First-principles data

We ran HSE06 on SnSi2Ge2 (Cm, #8) (at 1 GPa) and found that its theoretical minimum direct energy gap is 1.045 eV.

We ran mBEEF on KSrSb (P63/mmc, #194) and found that its theoretical minimum direct energy gap is 1.280 eV.

We ran PBEsol on Cd2SnGeAs4 (I-4) and found that its lowest optical phonon frequency at Γ (imaginary shown as negative) is 40.51 cm⁻¹, its κ_l,avg (300 K) is 6.562 W/mK, its κ_L perpendicular to c at room temperature is 6.798 W/mK, its lattice thermal conductivity κ_L along c at room temperature is 6.089 W/mK and its mean κ_lat of the monoisotopic crystal at room temperature is 6.641 W/mK.

When SrCaPt2Ge6 (Amm2, #38) is calculated with PBEsol+U, the DOS near E_F (about ±0.2 eV) is 0.308 states/eV per atom.

We ran r2SCAN on Li2MgGeSe2S2 (C2, #5) and found that its average ε_∞ is 4.464 and its n_∞ (orientational average) is 2.113.

When Na2Ga2O2SSe (Pm) (-1% biaxial strain in the (001) plane) is calculated with GW (G0W0 from PBE), the theoretical minimum direct energy gap is 4.080 eV.

We ran vdW-DF-C09 on TeSe2 (R-3m, #166) (+2% biaxial strain in the (0001) plane) and found that its strain energy E_s is 5.423 meV/atom and its mean in-plane stress (negative in compression) is 1.478 GPa.

We ran SevenNet-l3i5 (machine-learned potential) on VPd2Pt (P4/mmm) and found that its B_0 is 197 GPa.

When La3AlC (Pm-3m, #221) is calculated with HSE06, the lowest optical phonon frequency at Γ (imaginary shown as negative) is -309.6 cm⁻¹.

When MgLa2TiO6 (C2/m, #12) is calculated with PBEsol (remark: without LO-TO splitting), the highest-frequency Γ mode without LO–TO splitting is 715 cm⁻¹. When MgLa2TiO6 (P21/c) is measured, the highest zone-centre phonon is 722.2 cm⁻¹ (powder, Raman).

When ferroelectric orthorhombic HfO2 is calculated with PBEsol0, the theoretical E_gap is 6.83 eV. In experiments on HfO2 (amorphous), the band gap is 5.7 eV (electron energy loss spectroscopy).

When Pb2AlTaO6 (Fm-3m, #225) is calculated with HSE06, the V/N is 12.0 Å3/atom.

When Sc3In2Al2N7 (R-3m, #166) (-2% biaxial strain in the (0001) plane) is calculated with PET-OMat-S (machine-learned potential), the lowest optical phonon frequency at Γ (imaginary shown as negative) is 74.64 cm⁻¹.

We ran r2SCAN on BN (F-43m, #216) (+0.75% shear strain between [110] and [001]) and found that its strain energy E_s is 0.483 meV/atom and its shear stress τ is 3.506 GPa.

We ran SevenNet-0 (machine-learned potential) on Sc2O2S (P-3m1, #164) and found that its E_f is -3.08 eV per atom. In experiments on Sc2O2S (hexagonal, P63/mmc), the formation enthalpy is -1828 kJ/mol, or -3.789 eV/atom (298 K).

When Cs2RbInF6 (Fm-3m, #225) is calculated with LDA, the theoretical minimum direct energy gap is 5.473 eV.

When NaPtPS4 (I4/mcm, #140) (at 1 GPa) is calculated with PBEsol, the lowest optical phonon frequency at Γ (imaginary shown as negative) is 56.04 cm⁻¹, the average ε_∞ is 5.972 and the n_∞ (orientational average) is 2.444.

We ran LDA on Ta2O5 (Cmmm) (at 1.5 GPa) and found that its V/N is 13.5 Å3/atom. When Ta2O5 (Pmmm) at ambient pressure is measured, the volume is 12.73 Å³/atom (diffraction).

We ran PET-OMat-S (machine-learned potential) on ScCoIr2B2 (Cccm, #66) (-1% biaxial strain in the (010) plane) and found that its strain energy E_s is 3.550 meV/atom and its mean in-plane stress (negative in compression) is -4.588 GPa.

We ran PBEsol on wurtzite CdS (P63mc) and found that its V/N is 24.8 Å3/atom. As measured, CdS (P63mc) has a volume of 25.12 Å³/atom (diffraction).

We ran PET-OMAD-S (machine-learned potential) on LiHTe (Ama2, #40) (remark: doubtful: it relaxed to a cell whose proportions differ from the given one's by over 8%) and found that its V/N is 22.0 Å3/atom.

We ran PBEsol on Zn6SeO5 (P31m, #157) and found that its κ_l,avg (300 K) is 10.87 W/mK, its κ_L perpendicular to c at room temperature is 10.62 W/mK, its lattice thermal conductivity κ_L along c at room temperature is 11.37 W/mK and its mean κ_lat of the monoisotopic crystal at room temperature is 11.33 W/mK.

When SrAg2GeSi (Fmm2, #42) is calculated with HSE06, the theoretical E_gap is 0.00 eV.

When SiGe (R-3m, #166) (+2% biaxial strain in the (11-20) plane) is calculated with WC (remark: doubtful: the gap is so narrow that the bands may be crossed or inverted), the theoretical minimum direct energy gap is 0.375 eV.

When Ta2CSb (P63/mmc, #194) is calculated with r2SCAN, the DOS near E_F (about ±0.2 eV) is 0.426 states/eV per atom.

When wurtzite BP (P63mc) is calculated with r2SCAN, the a-axis length is 3.188 Å, the cell length c is 5.290 Å, the density is 2.981 g/cm^3, the average distance from each atom to its closest neighbor is 1.957 Å, the d_min(P–first shell) is 1.957 Å and the distance from P to its farthest first-shell neighbor is 1.979 Å. In experiments on BP (sphalerite, F-43m), the density is 2.89 g/cm³ (300 K, pycnometry).

When TiRuW2N4 (Pmm2) is calculated with MACE-MPA-0 (machine-learned potential), the E_f is -0.41 eV per atom.

We ran HSE06 on MnTiF6 (P-1, #2) and found that its maximum site-projected spin moment is 4.430 μ_B.

We ran HSE06+D3 on HgAlSBr (P3m1) and found that its theoretical minimum direct energy gap is 2.620 eV.

When HgTe (P3221) (+1% biaxial strain in the (11-20) plane) is calculated with GLLB-SC, the theoretical minimum direct energy gap is 1.602 eV. As measured, unstrained HgTe (F-43m) has a band gap of 0 eV (a semimetal, at an unstated temperature).

We ran r2SCAN on NbPt2Zn3 (P4/mmm) and found that its ρ(300 K) is 10.7 μΩ cm.

When SiSnO4 (P21/c, #14) is calculated with HSE06, the theoretical minimum direct energy gap is 4.121 eV.